Simulation summary

Compound; Space group; Case; measured; Theory; Remark; Result
Hg₂Cd₃S₂Te₃; Imm2; -; -; LDA; -; mean atomic volume 29.5 Å³/atom
Ca2ScSe3; Immm; -; -; r²SCAN; -; mean density of states in a window of roughly ±0.2 eV centred on EF 0.406 states/eV per atom
SnSe₂; Fdd2; -; -; PBEsol; -; ω_max(Γ) of the simulation cell 240.2 cm^-1
CaAgPO₄; I4̄; -; -; B1WC; -; mean atomic volume 16.2 Å³/atom
CaRhGa₃; I4mm; -; -; BEEF-vdW; -; mean atomic volume 20.1 Å³/atom
ScGa2; Cmcm; -; -; optB86b-vdW; -; mean density of states in a window of roughly ±0.2 eV centred on EF 0.567 states/eV per atom
Ca₃IrAl₃Si₂; P6̄2m; -; -; PBEsol; -; bulk resistivity at room temperature 47.9 μΩ-cm
1T-VSe₂; P3̄m1; +4.5% shear strain between [1-100] and [11-20]; -; PBEsol+DMFT; -; calculated band gap 0.00 eV
YCuZn₅; P4/mmm; -; -; PET-OMat-S (machine-learned potential); -; mean atomic volume 17.8 Å³/atom
CaMg₂Ag₂; I4/mmm; -; -; PBEsol; -; ΔEf -0.21 eV atom⁻¹
β-ZrSi; Cmcm; +2.4% uniaxial strain along [010]; unstrained ZrSi (Cmcm): volume 17.49 Å³/atom (diffraction); PET-OMat-S (machine-learned potential); -; mean atomic volume 18.0 Å³/atom
ordered Mg₀.₂₅Cd₀.₇₅O; P4̄3m; -; -; PBEsol+D3; without LO-TO splitting; maximum zone-center phonon frequency (no LO-TO splitting) 496 cm^-1